Calculations on V5F12 (P2) with r2SCAN+U yield a formation energy of -3.07 eV/atom.
Calculations on IrRh6Li7B4 (Cmmm) with r²SCAN yield a computed band gap of 0.00 eV.
Measurements on KN3 (I4/mcm) find a volume of 16.62 Å³/atom (diffraction). With r²SCAN, we obtain for potassium azide (KN3) (R-3m) a volume of 20.4 Å³/atom.
Calculations on SnNi2Tm (P6_3/mmc) with r²SCAN yield a formation energy of -0.54 eV/atom.